Calculated properties

monoclinic InS in C2/m, biaxially strained by +1% in the (010) plane by PBE+D3(BJ) (remark: without LO-TO splitting) => ω_max(Γ) 284 cm^-1; vs measured: unstrained InS (Pnnm): highest zone-centre phonon 317.6 cm⁻¹ (single crystal, 300 K, Raman scattering)
cubic ZrO2, under an applied pressure of 12 GPa by GGA-PBEsol (remark: without LO-TO splitting) => ω_max(Γ) 609 cm^-1; vs measured: ZrO2 (monoclinic, P21/c) at ambient pressure: highest zone-centre phonon 753 cm⁻¹ (powder, Raman spectroscopy)
orthorhombic Na2CdSe2 in Ibam by PET-OMat-S+D3(BJ) (machine-learned potential) (remark: without LO-TO splitting) => ω_max(Γ) 204 cm^-1
rhombohedral MoAsBr in R3m by r2SCAN+rVV10 (remark: without LO-TO splitting) => ω_max(Γ) 315 cm^-1
hexagonal Mn6GaSn in P-6m2 by MACE-MPA-0 (machine-learned potential) (remark: without LO-TO splitting) => ω_max(Γ) 215 cm^-1
SiGe in P-3m1, +3% biaxial strain in the (0001) plane by GFN1-xTB (tight binding) (remark: without LO-TO splitting) => ω_max(Γ) 378 cm^-1; vs measured: Si0.5Ge0.5 (diamond-type random alloy, Fd-3m): highest zone-centre phonon 490 cm⁻¹ (film, 300 K, Raman scattering)
rhombohedral AgFeHf2O6 in R3 by PET-OMat-S (machine-learned potential) (remark: without LO-TO splitting) => ω_max(Γ) 683 cm^-1
tetragonal KTl2AsO4 in I-42m by r²SCAN (remark: without LO-TO splitting) => ω_max(Γ) 783 cm^-1
MoReS2Te2 in P-6m2 by rev-vdW-DF2 (remark: without LO-TO splitting) => ω_max(Γ) 421 cm^-1
TaNbP2 in Imm2 by GGA-PBEsol (remark: doubtful: the k-mesh, or the interpolation on it, may be too coarse; without LO-TO splitting) => ω_max(Γ) 400 cm^-1
GeSSe, ultrathin sheet, strained -1.5% along both in-plane axes by GGA-PBE (remark: without LO-TO splitting) => ω_max(Γ) 359 cm^-1
rhombohedral SnGeSi6 in R3m by PET-OMAD-S (machine-learned potential) (remark: without LO-TO splitting) => ω_max(Γ) 474 cm^-1
In3AlP4 in P-43m by r2SCAN+D3(BJ)-ATM (remark: without LO-TO splitting) => ω_max(Γ) 401 cm^-1
LiNbO3-type MgSiO3, -2.4% [1-100] uniaxial strain by GGA-PBEsol (remark: without LO-TO splitting) => ω_max(Γ) 845 cm^-1; vs measured: unstrained MgSiO3 (R-3): highest zone-centre phonon 802 cm⁻¹ (powder, 293 K, Raman spectroscopy)
orthorhombic CoNi2Ge6 in Immm by PET-OMat-S (machine-learned potential) (remark: without LO-TO splitting) => ω_max(Γ) 237 cm^-1
Mg2PCl in R3m, -2.4% biaxial strain in the (0001) plane by GGA-PBE (remark: without LO-TO splitting) => ω_max(Γ) 426 cm^-1